diffusion Monte Carlo on cohesion (with LDA's fixed nodes, against r2SCAN+rVV10) gives (PCl4)(ICl2) [P-421m] a change in cohesive energy on going from DFT to diffusion QMC of -0.19 eV atom⁻¹. DFT-HSE06 gives Ba2CuMoO6 [I4/mmm] an enthalpy of formation of -2.20 eV atom⁻¹. DFT-PBE predicts that CaSiBH [P3m1] has a magnetic moment of 0.00 μ_B/atom. DFT-r2SCAN predicts that orthorhombic Ga3Y2 [Cmcm] has a G of 56 GPa and an E of 136 GPa. DFT-r2SCAN predicts that orthorhombic VCr3O8 [Immm] has a largest site-resolved magnetic moment of 1.98 Bohr magnetons, a saturation magnetisation μ_0M_s of 0.71 T, an abs((N_↑ − N_↓)/(N_↑ + N_↓)) at EF of 100 % and an energy of the lowest non-ferromagnetic order relative to the ferromagnetic state of 41 meV per magnetic atom. DD-r2SCANH with spin-orbit coupling predicts that rhombohedral AuCa2O2Cl [R-3m] has a bandgap difference (lowest direct − fundamental, DD-r2SCANH) of 0.00 eV. r2SCAN+rVV10 gives monoclinic BeLiN [P21/c] a mean atomic volume of 7.9 Å3/atom. Experiment gives BeLiN (P21/c) a volume of 8.58 Å³/atom (diffraction). r2SCAN+U gives MgFeO2 [C2/m] a mean atomic volume of 9.8 Å3/atom. DFT-r2SCAN predicts that rhombohedral CrW8Nb [R3m] has a G of 141 GPa and an E of 365 GPa. DFT-r2SCAN predicts that CsRbNb2O6 [P-1] has a bulk modulus B0 of 32 GPa. DFT-PBE predicts that monoclinic vanadium borate (VBO3) [C2/m] has a calculated band gap of 0.25 eV. DFT-HSE06 predicts that orthorhombic cesium zirconate (Cs2ZrO3) [Cmcm] has a calculated band gap of 5.40 eV. DFT-r2SCAN predicts that hexagonal Mn2Mg [P63/mmc] has a mean atomic volume of 16.9 Å3/atom. DFT-r2SCAN gives tetragonal Ta3Ca2Na2O10 [I4/mmm] an enthalpy of formation of -2.97 eV atom⁻¹. DFT-r2SCAN predicts that hexagonal InNiLa [P-62m] has a bulk modulus B0 of 77 GPa. DFT-HSE06 predicts that tetragonal NbLi2CsS4 [I-42m] has a calculated band gap of 3.00 eV.